Calculated properties

compound  space group  system  functional  remark  result  expt.
Mn4Si7  P-4c2  +1.6% uniaxial strain along [001]  r2SCAN  -  lattice constant a 5.440 Å; lattice constant c 17.42 Å; density 5.364 g/cm³; mean distance to the nearest neighbour 2.295 Å; shortest distance from Si to its first shell of neighbours 2.266 Å; longest distance from Si to its first shell of neighbours 2.872 Å  unstrained Mn4Si7 (tetragonal Mn4Si7 type, P-4c2): density = 5.186 g/cm³; unstrained Mn4Si7 (tetragonal, P-4c2): a = 5.525, c = 17.489 Å (polycrystal, X-ray diffraction)
VClBr3  Pmn21  at 2 GPa  r2SCAN+D3(BJ)  -  lattice constant a 7.329 Å; lattice constant b 6.288 Å; lattice constant c 6.036 Å; density 3.894 g/cm³; mean distance to the nearest neighbour 2.215 Å; shortest distance from Cl to its first shell of neighbours 2.132 Å  -
Y2Ni2CGe2  C2/m  -  r2SCAN  -  lattice constant a 10.72 Å; lattice constant b 3.943 Å; lattice constant c 6.811 Å; density 6.619 g/cm³; mean distance to the nearest neighbour 2.175 Å; β of the conventional cell 128.0 °  -
RuCoAg2Al6  P3m1  -  r2SCAN  -  lattice constant a 4.199 Å; lattice constant c 10.36 Å; density 5.641 g/cm³; mean distance to the nearest neighbour 2.500 Å; shortest distance from Al to its first shell of neighbours 2.445 Å; longest distance from Al to its first shell of neighbours 2.847 Å  -
CdAl4SbAs3Se  Pm  -  HSE06  -  lattice constant a 7.151 Å; lattice constant b 4.127 Å; lattice constant c 17.18 Å; density 4.270 g/cm³; mean distance to the nearest neighbour 2.484 Å; β of the conventional cell 97.95 °  -
Ti5WMn4  P4/mmm  at 16 GPa  r2SCAN  -  lattice constant a 2.907 Å; lattice constant c 14.97 Å; density 8.440 g/cm³; mean distance to the nearest neighbour 2.509 Å; shortest distance from Ti to its first shell of neighbours 2.462 Å; longest distance from Ti to its first shell of neighbours 2.907 Å  -
NpBr3  P63/m  +0.8% biaxial strain in the (0001) plane  PBEsol  -  lattice constant a 7.850 Å; lattice constant c 4.313 Å; density 6.879 g/cm³; mean distance to the nearest neighbour 2.997 Å; shortest distance from Br to its first shell of neighbours 2.997 Å; longest distance from Br to its first shell of neighbours 3.605 Å  unstrained NpBr3 (P63/m): a = 7.917, c = 4.382 Å (diffraction); unstrained NpBr3 (α, hexagonal, P63/m): density = 6.61 g/cm³
BaPbSn2O6  Amm2  -  r2SCAN  -  lattice constant a 4.128 Å; lattice constant b 8.256 Å; lattice constant c 8.208 Å; density 8.049 g/cm³; mean distance to the nearest neighbour 2.176 Å; shortest distance from Ba to its first shell of neighbours 2.820 Å  -
ordered Ga0.75Al0.25P0.25As0.75  Pmm2  +3% uniaxial strain along [100]  HSE06  -  lattice constant a 4.094 Å; lattice constant b 7.948 Å; lattice constant c 5.548 Å; density 4.525 g/cm³; mean distance to the nearest neighbour 2.422 Å; shortest distance from Ga to its first shell of neighbours 2.384 Å  -
CuCNS  P63mc  -2.4% uniaxial strain along [1-100]  PBEsol  -  lattice constant a 3.708 Å; lattice constant c 10.88 Å; density 3.061 g/cm³; mean distance to the nearest neighbour 1.468 Å; shortest distance from N to its first shell of neighbours 1.175 Å; longest distance from N to its first shell of neighbours 1.175 Å  unstrained CuCNS (β, 2H, P63mc): a = 3.856, c = 10.97 Å (single crystal, X-ray diffraction); unstrained CuCNS (phase not stated): density = 2.85 g/cm³ (described as amorphous powder)
V2ReS6  Cm  -0.75% uniaxial strain along [010]  r2SCAN+D3(BJ)  -  lattice constant a 5.437 Å; lattice constant b 9.332 Å; lattice constant c 6.214 Å; density 5.286 g/cm³; mean distance to the nearest neighbour 2.332 Å; shortest distance from V to its first shell of neighbours 2.328 Å  -
CsMnBr3  P63/mmc  +1% biaxial strain in the (0001) plane  PBEsol  not the ground state  lattice constant a 7.620 Å; lattice constant c 6.382 Å; density 4.425 g/cm³; mean distance to the nearest neighbour 2.887 Å; shortest distance from Mn to its first shell of neighbours 2.655 Å; longest distance from Mn to its first shell of neighbours 2.655 Å  unstrained CsMnBr3 (CsNiCl3 type, P63/mmc): a = 7.609 Å, density = 4.34 g/cm³ (X-ray density)